First-principles data

crystal & space group & case & functional & remark & volume [Å³ per atom] & lab value \\
\hline
MgSn2Se3 & P-3m1 & - & SCAN+rVV10 & - & 24.9 & - \\
Hf3CuZn2 & P4/mmm & - & r²SCAN+rVV10 & - & 17.1 & - \\
CuO & P42/mmc & +1.5% biaxial strain in the (100) plane & GGA-PBEsol & - & 10.8 & unstrained CuO (C2/c): volume = 10.11 Å³/atom (diffraction) \\
Sc3Ru2Ga & P4/mmm & - & OFR2 & - & 16.9 & - \\
Ca2YS3 & P-3m1 & uniaxially strained by -1.5% along [0001] & mBEEF & - & 22.6 & - \\
LaAuO2 & R-3m & - & GGA-PBEsol & - & 18.9 & - \\
zincblende zinc telluride & - & - & GGA-PBEsol & - & 27.9 & volume = 28.08 Å³/atom (diffraction) \\
InAl3P2Sb2 & P-4m2 & - & GGA-PBEsol & - & 25.8 & - \\
CoCu5Al6 & C2/m & - & r²SCAN & - & 12.6 & - \\
perovskite KZnF3 & Pm-3m & at 20 GPa & r²SCAN & - & 11.3 & KZnF3 (Pm-3m) at ambient pressure: volume = 13.29 Å³/atom (diffraction) \\
AgIrS2 & P-3m1 & - & HISS & - & 17.5 & - \\
RhPt2Sn & P4/mmm & - & HSEsol & - & 15.3 & - \\
MgTi2O4 & Fd-3m & +1% uniaxial strain along [001] & PET-MAD-S 1.6 (machine-learned potential) & - & 10.8 & - \\
AgTlI2 & I4/mcm & at 3 GPa & HSE & - & 31.0 & AgTlI2 (I4/mcm) at ambient pressure: volume = 33.30 Å³/atom (diffraction) \\
TiRuCu2 & P4/mmm & - & HSE & - & 13.0 & - \\
Be2HgZn3O6 & P3m1 & - & GGA-PBEsol & - & 10.7 & - \\
Sc2PdAu3 & P4mm & - & MACE-MPA-0 (machine-learned potential) & - & 18.5 & - \\
LaAgBi2 & P4/nmm & - & N12 & doubtful: it relaxed to a cell whose proportions differ from the given one's by over 8% & 27.4 & - \\
orthorhombic black phosphorus & - & - & DFT-LDA & - & 17.6 & volume = 19.03 Å³/atom (293 K, diffraction) \\
CdHgS2 & Pmn21 & - & Stillinger-Weber (force field) & - & 25.0 & - \\
MnIr2 & Cmmm & uniaxially strained by +1.2% along [010] & HSE & - & 14.2 & - \\
ZnPbP2 & I-42d & +2% biaxial strain in the (001) plane & HISS & - & 24.0 & - \\
HfMoNi2Ge4 & P4mm & - & PET-OMat-S (machine-learned potential) & - & 15.2 & - \\
ZrPt2 & Immm & - & PET-MAD-S 1.6 (machine-learned potential) & - & 17.6 & - \\